Computed values

Formula & Symmetry & System & Theory & Remark & Result & measured \\
\hline
Mo$_4$P$_3$As$_5$ & Cm & neutral oxygen at an interstitial site, 36-atom host supercell, chemical potentials taken from the elemental phases & PBEsol & - & ΔE$_f$ -1.0 eV & - \\
RuIr (110) & I4$_1$/amd & thickness t = 6.7 Å & r2SCAN & - & vacuum work function 4.5 eV & - \\
BaIn$_2$Ir$_4$Sn$_4$ (100) & I-42m & thickness t = 10.6 Å & LDA & - & vacuum work function 4.1 eV & - \\
Ca2Pd2Cu & Immm & (100) surface, 4.2 Å film & r2SCAN & - & vacuum work function 3.3 eV & - \\
Sc2ZrAl5 & I4/mmm & - & HSE06 & - & density of states within about 0.4 eV of the Fermi energy 0.385 states/eV per atom & - \\
RbAlSbH & R3m & (11-20) surface, 17.5 Å film & HSE06 & - & film thickness t from the outermost nuclear positions 15.93 angstrom; shortest nearest-neighbor distance 1.643 angstrom & - \\
Mg$_4$SnSb (101) & P4/mmm & thickness t = 3.9 Å & PBEsol & - & calculated band gap 0.0 eV & - \\
Hf3Te & I-4 & - & MS1 & doubtful: it includes the strain energy of another functional's geometry & enthalpy of formation -0.4 eV atom⁻¹ & - \\
BaZn2AlSn & I4mm & - & PET-MAD-S 1.6 (machine-learned potential) & - & bulk modulus 46 GPa & - \\
ε-iron monosilicide (001) & P2$_1$3 & thickness t = 4.4 Å & r2SCAN & - & calculated band gap 0.0 eV & bulk FeSi (B20 cubic chiral, P213): band gap = 0.06 eV (single crystal, electrical resistivity) \\
Ni2CuAl & Pmmm & (110) surface, 8.2 Å film & PBEsol & - & density of states within about 0.2 eV of the Fermi energy 0.443 states/eV per atom & - \\
RhCo$_4$Ga$_5$ (110) & P4/mmm & thickness t = 6.1 Å & HISS & - & calculated band gap 0.0 eV & - \\